Calculated properties

Q: What does PET-MAD-S 1.6 (machine-learned potential) give for CaRh3Ge2 (P6/mmm)?
A: The volume is 17.1 Å3/atom.

Task: estimate the r2SCAN+D3(BJ) result for orthorhombic BaCu2Bi4 (Cmmm, orthorhombic) (ε_biax = +0.8% in the (010) plane).
Answer: volume 28.2 Å3/atom

Task: estimate the DFT-r2SCAN result for TlCu2InCl6 (R-3) (-1.5% uniaxial strain along [11-20]).
Answer: volume 27.6 Å3/atom

Task: estimate the rev-vdW-DF2 result for monoclinic PtZrSe3Te (Pm, monoclinic) (+1.5% [001] uniaxial strain).
Answer: volume 24.0 Å3/atom

Task: estimate the rVV10 result for monoclinic XeC2O4F2 (C2/m, monoclinic) (1.5 GPa).
Answer: volume 15.3 Å3/atom

Task: estimate the DFT-r2SCAN result for rhombohedral InAl6P7 (R3m, rhombohedral) (+2% [11-20] uniaxial strain).
Answer: volume 21.4 Å3/atom

Q: What does DFT-r2SCAN give for trigonal Hf2TiSiC4 (P3m1, trigonal) (ordered, space group P3m1, 10% unlike pairs)?
A: The volume is 13.8 Å3/atom.

Q: What does PET-MAD-S 1.6 (machine-learned potential) give for monoclinic ordered WGe0.75Si1.25 (Cm, monoclinic) (ε_biax = +2.4% in the (010) plane)?
A: The volume is 14.5 Å3/atom.

Q: What does MACE-MPA-0 (machine-learned potential) give for monoclinic CrTa4ZrB6 (P2/m, monoclinic)?
A: The volume is 11.9 Å3/atom.

Q: What does PET-OMat-S (machine-learned potential) give for hexagonal YRu (P6_3/mmc, hexagonal)?
A: The volume is 23.2 Å3/atom.

Task: estimate the DFT-HSE06 result for spinel ZnGa2O4 (Fd-3m).
Answer: volume 10.4 Å3/atom

Q: What does DFT-r2SCAN give for trigonal ZrMoSi2C4 (P3m1, trigonal) (ordered, space group P3m1, 40% unlike pairs)?
A: The volume is 12.5 Å3/atom.

Q: What does Stillinger-Weber (force field) give for orthorhombic CdHgZn2S4 (Ama2, orthorhombic)?
A: The volume is 22.3 Å3/atom.

Task: estimate the DFT-r2SCAN result for hexagonal VPtGa (P6_3/mmc, hexagonal) (remark: not the ground state; doubtful).
Answer: volume 14.3 Å3/atom

Task: estimate the r2SCAN+D3(BJ) result for tetragonal XeF4 (I4/m, tetragonal).
Answer: volume 15.6 Å3/atom

Task: estimate the DFT-PBEsol result for NbMoW2Ru4Co8 (I4mm) (at 2.5 GPa).
Answer: volume 12.1 Å3/atom

Task: estimate the DFT-r2SCAN result for Pb4CdS3Se2 (R3m) (+0.75% biaxial strain in the (11-20) plane).
Answer: volume 26.6 Å3/atom

Task: estimate the DFT-PBEsol result for triclinic MnPd4Au (P-1, triclinic).
Answer: volume 14.8 Å3/atom

Task: estimate the DFT-PBEsol result for rhombohedral AgBiTe2 (R3m, rhombohedral).
Answer: volume 35.8 Å3/atom
Experiment gives AgBiTe2 (P-3m1) a volume of 29.89 Å³/atom (diffraction).

Task: estimate the DFT-PBEsol result for tetragonal LiAlSe2 (I-42d, tetragonal).
Answer: volume 22.9 Å3/atom

Task: estimate the rev-vdW-DF2 result for trigonal GeSb4S7 (P-3m1, trigonal).
Answer: volume 23.5 Å3/atom

Q: What does HSE06+D3 give for tetragonal CClN (I4mm, tetragonal) (3 GPa)?
A: The volume is 19.0 Å3/atom.
Measurements on CClN (Pmmn) at ambient pressure find a volume of 21.63 Å³/atom (diffraction).

Task: estimate the r2SCAN-L result for tetragonal Ru2CoAl3 (P4/mmm, tetragonal).
Answer: volume 12.8 Å3/atom

Task: estimate the MACE-MPA-0 (machine-learned potential) result for orthorhombic Ta4CoCu3Al4 (Amm2, orthorhombic).
Answer: volume 14.4 Å3/atom

Q: What does DFT-PBEsol give for triclinic Co2Cu2NiAl5 (P-1, triclinic)?
A: The volume is 12.0 Å3/atom.

Q: What does PET-MAD-S 1.6 (machine-learned potential) give for SrMoPO2 (P4/mmm) (at 8 GPa)?
A: The volume is 14.9 Å3/atom.

Task: estimate the PET-OMat-S (machine-learned potential) result for orthorhombic In3Al2N4As (Imm2, orthorhombic).
Answer: volume 15.8 Å3/atom

Task: estimate the DFT-HSE06 result for Sc8Si (I4/mmm).
Answer: volume 23.1 Å3/atom

Task: estimate the SevenNet-0 (machine-learned potential) result for orthorhombic VB (Pnma, orthorhombic).
Answer: volume 9.2 Å3/atom
In experiments on VB (Cmcm), the volume is 9.43 Å³/atom (diffraction).

Q: What does PET-OMAD-S (machine-learned potential) give for monoclinic Rh6SnPb (C2/m, monoclinic) (ordered, space group Cmmm)?
A: The volume is 15.1 Å3/atom.

Q: What does DFT (LDA) give for B2 VRu (Pm-3m, cubic) (initialized in the P4/mmm phase)?
A: The volume is 12.8 Å3/atom.
In experiments on it, the volume is 13.37 Å³/atom (diffraction).

Task: estimate the HISS result for Ca3BeN2O (P4/mmm).
Answer: volume 14.1 Å3/atom